DFT results

Experimentally, GaRu (Pm-3m) has a = 3.01 Å (diffraction). At the r2SCAN+D3 level, B2 GaRu (Pm-3m) shows a lattice parameter along the a axis of 2.985 Å.
According to PBE0, cubic cesium potassium manganese fluoride (Cs2KMnF6) (Fm-3m) has a computed direct band gap of 4.51 eV.
In the lab, CaWO4 (I41/a) shows a C33 of 127 GPa (tetragonal, single crystal, 298 K), a C44 of 33.5 GPa (tetragonal, single crystal, 298 K) and a C66 of 45.1 GPa (at 300 K). At the DFT-r2SCAN level, tetragonal CaWO4 (calcium tungstate) (I41/a) shows an elastic constant C33 of 135 GPa, an elastic constant C44 of 34.0 GPa and an elastic constant C66 of 42.2 GPa.
According to BLYP, gadolinium orthoferrite perovskite has a highest Γ-point phonon frequency including LO-TO splitting of 517 cm^-1.
Measurements on CuLa3O2S3 (Pnma) find a = 14.032, b = 3.934, c = 12.521 Å (diffraction, on the paper's own axes). According to revPBE, orthorhombic CuLa3O2S3 (Pnma) has a lattice parameter along the a axis of 14.204 Å, a b-axis length of 3.973 Å and a unit-cell parameter c of 12.693 Å.
When NbPt3 (P21/m) is measured, the volume is 15.35 Å³/atom (diffraction). At the DFT-HSE06 level, monoclinic Nb-Pt compound NbPt3 (P21/m) shows a mean atomic volume of 15.4 A^3/atom.
In experiments on NdScO3 (Pnma), the refractive index is 2.15 (film, ellipsometry at 400 nm). According to PBE0, orthorhombic NdScO3 (neodymium scandate) (Pnma) (remark: of the electrons alone, at long wavelengths) has a refractive index of 2.05 and an optical birefringence of 0.0480.
As measured, Al (Fm-3m) has a = 4.04 Å (fcc, 298 K). At the LAK level, Al (Fm-3m) shows a lattice parameter along the a axis of 3.982 Å.
Measurements on ErPdSb (F-43m) find a band gap of 0.28 eV (polycrystal, Arrhenius slope of high-temperature resistivity). At the r2SCAN0 level, ErPdSb (F-43m) (remark: 4f levels left out) shows a computed VBM–CBM gap of 1.07 eV.
In the lab, InZr2C (P63/mmc) shows a bulk modulus of 127 GPa (MAX phase). According to r2SCAN, Reuss's bound at 300 K, InZr2C MAX phase has a compression modulus of 122 GPa.
Measurements on Ca(OH)2 (P-3m1) find a formation enthalpy of -986.09 kJ/mol (single crystal, 298.15 K, solution calorimetry). At the B3LYP level, trigonal Ca(OH)2 (calcium hydroxide) (P-3m1) shows a ΔEf of -2.03 eV atom⁻¹.
As measured, NaV2O5 (Pmmn) has a static permittivity of 7.5 (single crystal, along c, far-infrared interference fringes at 1.2 THz). According to BLYP, NaV2O5 (Pmmn) has a static k value of 11.8.